Calculated properties

Within PBE0+D3(BJ)-ATM, a 2D sheet of orthorhombic Cu2SO4 in Fddd, no. 70 (3 layers) is found to have an electron affinity of 2.47 eV. Within HSE06+D3(BJ)-ATM, the (110) surface plane of orthorhombic HfPtS2Se2 in Imm2, no. 44 (15.8 Å film) is found to have an electron affinity of 5.26 eV. The (11-20) surface plane of trigonal Cd2MgSeTe2 in P3m1, no. 156 (4.5 Å film) was studied in GGA-PBE, where its electron affinity equals 3.53 eV. The (11-20) surface of B2AsSb in R3m (3.5 Å film) was studied in RPBE, where its electron affinity equals 3.71 eV. A sheet of In6TeS5 was studied in GGA-PBEsol (remark: doubtful), where its electron affinity equals 4.45 eV. Within PBE+D3(BJ), a sheet of Sn4S5Se3 in Pm (1 layer) (remark: doubtful) is found to have an electron affinity of 5.20 eV. Within GGA-PBE, the (110) surface plane of tetragonal Sc3Y2N5 in I4/mmm, no. 139 (9.4 Å film) is found to have an electron affinity of 3.07 eV. The (010) surface of Ga2AlAsSb2 in Imm2 (6.4 Å film) was studied in PBE+D3(BJ), where its electron affinity equals 4.66 eV. Within HSE06@PBE, a 2D sheet of trigonal WSeTe in P-3m1, no. 164 (1 layer) (remark: doubtful) is found to have an electron affinity of 3.52 eV. Within GGA-PBEsol, the (100) surface of rutile TiO2 in P42/mnm (6.9 Å film) is found to have an electron affinity of 5.69 eV. Measurements on TiO2 (rutile, P42/mnm) find an electron affinity of 3.9 eV (approximate). The (110) surface plane of cubic AlSb in F-43m, no. 216 (13.2 Å film) was studied in PW91, where its electron affinity equals 3.93 eV. Experimentally, it has an electron affinity of 3.65 eV (single crystal, (110) face, photoelectric threshold minus gap). Within r²SCAN, the (010) surface plane of monoclinic GeSi3C in Cm, no. 8 (3.5 Å film) is found to have an electron affinity of 4.31 eV. The (11-20) surface plane of trigonal SnGe2 in P3m1, no. 156 (4.2 Å film, hydrogen-capped) was studied in GGA-PBE, where its electron affinity equals 3.27 eV. Within GGA-PBE, the (010) surface plane of orthorhombic SnGeO4 in Cmmm, no. 65 (10.0 Å film) is found to have an electron affinity of 6.35 eV. The (11-20) surface plane of rhombohedral GaAlO3 in R-3, no. 148 (7.4 Å film) was studied in HSE06@PBE, where its electron affinity equals 4.50 eV. Within HSEsol, the (11-20) surface plane of CuPt-ordered GaAlAs2 in R3m, no. 160 (6.1 Å film) is found to have an electron affinity of 4.77 eV. Within r²SCAN, neutral Se on the S site (site 1 of 3) in a sheet of Sn2S3Se (36-atom cell) is found to have an electron affinity of 5.22 eV. Within revPBE+D3(BJ), a 2D sheet of rhombohedral Sb2Se2Te in R-3m, no. 166 (2 layers) is found to have an electron affinity of 4.44 eV. Within GGA-PBEsol, the (001) surface plane of B1 ScN (6.8 Å film) is found to have an electron affinity of 3.48 eV. The (11-20) surface plane of trigonal B2NP in P3m1, no. 156 (4.3 Å film) was studied in DFT-LDA, where its electron affinity equals 5.54 eV. The (101) surface of TlSe in I4/mcm (10.3 Å film) was studied in DFT-LDA, where its electron affinity equals 4.66 eV. The (001) surface plane of monoclinic Mg4Zn3O7 in C2/m, no. 12 (13.4 Å film) was studied in r²SCAN, where its electron affinity equals 3.27 eV. The (001) surface plane of molybdomenite (PbSeO3) (6.4 Å film) was studied in DFT-LDA, where its electron affinity equals 2.59 eV. A 2D sheet of triclinic NbS2Br2 in P-1, no. 2 (2 layers) was studied in HSE06@PBE, where its electron affinity equals 3.42 eV. A 2D sheet of 1T-PtSe2 in P-3m1, no. 164 (1 layer) was studied in optB88-vdW, where its electron affinity equals 4.60 eV. Within PBEsol+D3(BJ), the (110) surface plane of beta-HgS (8.3 Å film) is found to have an electron affinity of 4.68 eV. The (110) surface plane of zinc-blende GaSb (8.6 Å film) was studied in LAK, where its electron affinity equals 3.86 eV. When it is measured, the electron affinity is 4.06 eV (single crystal, (110) face, photoelectric threshold minus gap). Within HSE06@PBE, the (010) surface plane of monoclinic SrSO3 in P2_1/m, no. 11 (10.5 Å film) is found to have an electron affinity of 1.38 eV. The (001) surface of SnS2 in Fd-3m (5.2 Å film) was studied in GGA-PBE, where its electron affinity equals 4.55 eV. In the lab, SnS2 (2H polytype, hexagonal layered, P-3m1) shows an electron affinity of 4.16 eV (single crystal, (001) face, 300 K, IPES and XPS secondary electron cut-off). A sheet of Zr4SeS7 was studied in HSE06@PBE, where its electron affinity equals 4.80 eV. A 2D sheet of rhombohedral As2Se3 in R-3m, no. 166 (2 layers) was studied in r2SCAN+rVV10, where its electron affinity equals 4.62 eV. Within r²SCAN, a 2D sheet of rhombohedral GeBi2Te4 in R3m, no. 160 (1 layer) (remark: doubtful) is found to have an electron affinity of 4.24 eV.